Computed values

MgWO4·H2O (P2_1/c, no. 14)
functional: r²SCAN
modulus of elasticity in shear: 26 GPa
elastic modulus: 64 GPa

AuScO2 (R-3m)
functional: derived from a search for surface states (r2SCAN)
surface band gap as a percentage of the bulk gap at the semi-local level: 100 %

YScBr3 (C2/m), (20-1) surface, against: TiO2
functional: band alignment (HSE06, as a correction to r2SCAN+rVV10)
ΔEc vs rutile TiO2 (HSE06, most stable face): 1.80 eV
hole barrier height from rutile TiO2 (HSE06): -4.10 eV
lowest energy barrier for charge injection from rutile-phase TiO2 with the HSE06 hybrid functional: -4.10 eV

CuZn4S4Cl (P2_13, no. 198)
functional: r2SCAN+rVV10
magnetic moment per atom: 0.00 μ_B/atom

Al2Te5 (C2/c)
functional: r2SCAN+rVV10
mean atomic volume: 34.1 Å3/atom

Pt3Si (P4/nmm, no. 129)
functional: GGA-PBEsol
mean atomic volume: 15.2 Å3/atom

VO2 (Pbca, no. 61)
functional: r²SCAN
mean atomic volume: 10.3 Å3/atom
measured: VO2 (P21/c): volume = 9.84 Å³/atom (diffraction)

brannerite-type ThTi2O6, V_O center
functional: r2SCAN, against HSE06's band edges
donor ionization energy: 0.93 eV
deepest defect energy level (above the VBM or below the CBM, whichever is closer): 1.05 eV

Na7O3(OH) (P4/nmm), (001) surface
functional: the study of adsorption in BEEF-vdW (on RPBE's structures)
BEEF-vdW uncertainty in the adsorption energy of H2O: 0.23 eV

Co2AlSi2 (P-3m1, no. 164)
functional: r²SCAN
compression modulus: 197 GPa

ScAl2Ge(101) (I4/mmm, no. 139)
functional: r²SCAN
vacuum work function: 4.36 eV

HoErReB6(210) (Pbam, no. 55)
functional: r2SCAN+rVV10
surface formation energy: 3.02 J m-2

BeScAlO4 (Pnma)
functional: r²SCAN
crystallographic density Dx: 3.52 g/cm^3
energy above the convex hull of competing phases: 124 meV/atom
atomisation energy per atom: 6.55 eV per atom

Co2GaAl(110) (Fm-3m, no. 225)
functional: r²SCAN
remark: on (110), next to Co
r2SCAN E_act for surface dissociation of CH4 (gas-phase initial state): 0.79 eV
transition-state (TS) energy for CH4 splitting at the r2SCAN level: 0.79 eV
energy of dissociatively adsorbed CH4 with adjacent fragments, using the r²SCAN functional: 0.36 eV

Zn3Sn3As2P4 (I-42d, no. 122)
functional: r2SCAN+rVV10
hydrogenic donor binding energy: 5.6 meV
orbit radius of a donor electron in the hydrogenic model: 94.9 Å
static relative permittivity εr screening a point charge: 13.5

V2Ni7 (C2/m, no. 12)
functional: r²SCAN
magnetic moment per atom: 0.00 μ_B/atom

Cs2MgS3 (C2/m, no. 12)
functional: HSE
computed Eg: 3.01 eV

Ag7CrO12 (F-43m, no. 216)
functional: r²SCAN
compression modulus: 136 GPa

HfZrN2 (I4_1/amd, no. 141)
functional: r²SCAN
magnetic moment per atom: 0.00 μ_B/atom

MgBePtO4(201) (Pnma, no. 62)
functional: r²SCAN
remark: may be polar
surface formation energy: 1.75 J m-2

ReIrSi2 (P2_1, no. 4)
functional: r²SCAN
magnetic moment per atom: 0.00 μ_B/atom

Rh4Be3 (I4/mmm, no. 139)
functional: DFT-LDA
magnetic moment per atom: 0.00 μ_B/atom

AsTeS2 (P1, no. 1)
functional: DD-r2SCANH with spin-orbit coupling
computed Eg: 1.64 eV

RaY2Se4 (Pnma)
functional: r²SCAN
mean atomic volume: 29.9 Å3/atom

Nb29Se6S4 (C2/m, no. 12)
functional: r²SCAN
compression modulus: 88 GPa

Ta3Pd6Hg2(001) (Immm, no. 71)
functional: r2SCAN+rVV10
surface formation energy: 0.49 J m-2

TaCo5 (Pmmn, no. 59)
functional: r²SCAN
remark: the magnetic order is undecided
maximum local magnetic moment: 1.81 μ_B
saturation magnetisation μ_0M_s: 1.13 T
magnitude of the spin polarisation P at the Fermi energy: 40 %
lowest energy among non-FM spin configurations, referenced to FM: 2 meV per magnetic atom

Co2Ni3P3 (I4/mmm, no. 139)
functional: r²SCAN
mean atomic volume: 12.3 Å3/atom

InTe2 (P-3m1)
functional: rev-vdW-DF2
formation energy from the elements: -0.15 eV per atom

LaAg4Sc3S8 (P3m1, no. 156)
functional: r²SCAN
computed Eg: 1.90 eV

Ag2CO3 (P2_1/m, no. 11)
functional: the study of doping limits (r2SCAN, against HSE06's band edges)
p-type doping limit relative to the valence band maximum: -0.86 eV
n-type doping limit below the CBM: 0.57 eV
lower of the n-type and p-type doping limits: -0.86 eV

NiPt2PbSb2 (P63/mmc)
functional: r²SCAN
formation energy from the elements: -0.33 eV per atom